Calculated properties

| Crystal | Space group | Theory | Volume [Å³ per atom] | experiment |
|---|---|---|---|---|
| monoclinic TlGaSe₂ | #15 | r2SCAN+rVV10 | 27.7 | volume 28.00 Å³/atom (diffraction) |
| K2SO4 | Pnma | optB88-vdW | 15.3 | volume 15.50 Å³/atom (diffraction) |